Simulation summary

The point defect Cl_{O} in cubic KTaO3 (1/24 substitution) was studied in DFT-PBEsol, where its computed width of the largest electronic gap close to E_F equals 2.241 eV and its computed ε(lowest unoccupied) − ε(highest occupied) equals 0.000 eV. When undoped KTaO3 (perovskite, Pm-3m) is measured, the band gap is 3.6 eV.
The neutral point defect Ga_{Sb} in trigonal RbGaSbH [P3m1, #156] (cell size N_atoms = 36) was studied in M05-2X, where its computed width of the largest electronic gap close to E_F equals 3.168 eV and its computed ε(lowest unoccupied) − ε(highest occupied) equals 3.168 eV.
Within DFT-HSE06, post-perovskite MgGeO3 is found to have a computed width of the largest electronic gap close to E_F of 4.746 eV and a computed ε(lowest unoccupied) − ε(highest occupied) of 4.746 eV. Experimentally, MgGeO3 (Pbca) has an optical gap of 5.68 eV (polycrystal, 295 K, diffuse reflectance).
The point defect Cd_{B} in chalcopyrite CuBS2 (1/10 substitution) was studied in DFT-r2SCAN, where its computed width of the largest electronic gap close to E_F equals 2.186 eV and its computed ε(lowest unoccupied) − ε(highest occupied) equals 0.000 eV. Measurements on CuBS2 (I-42d) find an optical gap of 3.61 eV (at an unstated temperature, by diffuse reflectance, on a powder).
orthorhombic Ba3Sn2O7 [Cmmm, #65] was studied in r²SCAN0, where its computed width of the largest electronic gap close to E_F equals 4.866 eV and its computed ε(lowest unoccupied) − ε(highest occupied) equals 4.866 eV.
Within DD-RSH-CAM, the neutral point defect V_{Se} (site 2 of 2) in orthorhombic Cd2SSe [I212121, #24] (cell size N_atoms = 32) is found to have a computed width of the largest electronic gap close to E_F of 2.236 eV and a computed ε(lowest unoccupied) − ε(highest occupied) of 2.236 eV.
Within DFT-HSE06, a neutral Ge-on-Ti antisite in TiGe3O8 [P2/m] (48-atom cell) is found to have a computed width of the largest electronic gap close to E_F of 3.378 eV and a computed ε(lowest unoccupied) − ε(highest occupied) of 3.378 eV.
Within GW (G0W0@r²SCAN), the neutral point defect V_{O} (site 1 of 3) in orthorhombic BaSrGa4O8 [Imm2, #44] (cell size N_atoms = 28) is found to have a computed width of the largest electronic gap close to E_F of 4.875 eV and a computed ε(lowest unoccupied) − ε(highest occupied) of 4.875 eV.
Within DFT-HSE06, the neutral point defect V_{Se} (site 4 of 4) in monoclinic BaGe3Se4 [Pm, #6] (cell size N_atoms = 32) is found to have a computed width of the largest electronic gap close to E_F of 0.734 eV and a computed ε(lowest unoccupied) − ε(highest occupied) of 0.734 eV.
The neutral point defect O_{i} in lacroixite (NaAlPO4F) (cell size N_atoms = 48) was studied in TM, where its computed width of the largest electronic gap close to E_F equals 5.212 eV and its computed ε(lowest unoccupied) − ε(highest occupied) equals 5.212 eV.
The point defect Ru_{Sn} in Ruddlesden-Popper Ba2SnO4 (1/5 substitution) was studied in r²SCAN+D3(BJ) (remark: doubtful), where its computed width of the largest electronic gap close to E_F equals 0.997 eV.
In3GaN4 [P-4m2] was studied in DFT-HSE06, where its computed width of the largest electronic gap close to E_F equals 0.870 eV and its computed ε(lowest unoccupied) − ε(highest occupied) equals 0.870 eV.
tetragonal Zn2SnSe4 [I-4, #82] was studied in optB86b-vdW, where its computed width of the largest electronic gap close to E_F equals 0.797 eV and its computed ε(lowest unoccupied) − ε(highest occupied) equals 0.797 eV.
The neutral point defect V_{Zr} in trigonal ZrI3 [P-31m, #162] (cell size N_atoms = 24) was studied in HSE06+D3(BJ), where its computed width of the largest electronic gap close to E_F equals 1.296 eV and its computed ε(lowest unoccupied) − ε(highest occupied) equals 1.296 eV.
Within DFT-HSE06, the point defect Na_{Hf} in tetragonal SrHfO3 (Na doping level: 25%) is found to have a computed width of the largest electronic gap close to E_F of 2.840 eV, a computed ε(lowest unoccupied) − ε(highest occupied) of 0.000 eV, a total spin moment per cell of 3 μ_B and a largest on-site spin moment of 0.474 μ_B. In the lab, undoped SrHfO3 (cubic perovskite, Pm-3m) shows a band gap of 6.1 eV.
The point defect N_{O} (2-fold site) in orthorhombic SbTaO4 [Pnna, #52] (N doping level: 6.25%) was studied in LAK (remark: doubtful), where its computed width of the largest electronic gap close to E_F equals 1.453 eV. As measured, undoped SbTaO4 (Pna21) has a band gap of 3.7 eV (powder, diffuse reflectance).
Within DFT-HSE06, monoclinic SrSe2 [C2/c, #15] is found to have a computed width of the largest electronic gap close to E_F of 1.502 eV and a computed ε(lowest unoccupied) − ε(highest occupied) of 1.502 eV.
rhombohedral FrKCl2 [R-3m, #166] was studied in DFT-PBEsol, where its computed width of the largest electronic gap close to E_F equals 4.510 eV and its computed ε(lowest unoccupied) − ε(highest occupied) equals 4.510 eV.
A sheet of SiBiTe3 was studied in sX-LDA, where its computed width of the largest electronic gap close to E_F equals 1.631 eV and its computed ε(lowest unoccupied) − ε(highest occupied) equals 1.631 eV.
A neutral O vacancy in Ba2ScBiO6 [R-3] (30-atom cell) was studied in DFT-HSE06, where its computed width of the largest electronic gap close to E_F equals 2.530 eV and its computed ε(lowest unoccupied) − ε(highest occupied) equals 2.530 eV.
The point defect Nb_{Ti} in orthorhombic Zr2TiSiO8 [Cmm2, #35] (1/4 substitution) was studied in DFT-r2SCAN, where its computed width of the largest electronic gap close to E_F equals 1.755 eV and its computed ε(lowest unoccupied) − ε(highest occupied) equals 0.681 eV.
cubic Ca2Sb2O7 [Fd-3m, #227] was studied in DFT-HSE06, where its computed width of the largest electronic gap close to E_F equals 1.441 eV and its computed ε(lowest unoccupied) − ε(highest occupied) equals 1.441 eV. Experiment gives Ca2Sb2O7 (weberite, Imma) a band gap of 3.9 eV.
Within WC, Se substituting for S in CsCu3S2 [P-3m1] (1 in 12) is found to have a computed width of the largest electronic gap close to E_F of 1.716 eV and a computed ε(lowest unoccupied) − ε(highest occupied) of 1.716 eV.
Within DFT-r2SCAN, Br substituting for Se in RbAg3Se2 [P-3m1] (1 in 12) is found to have a computed width of the largest electronic gap close to E_F of 0.943 eV and a computed ε(lowest unoccupied) − ε(highest occupied) of 0.333 eV.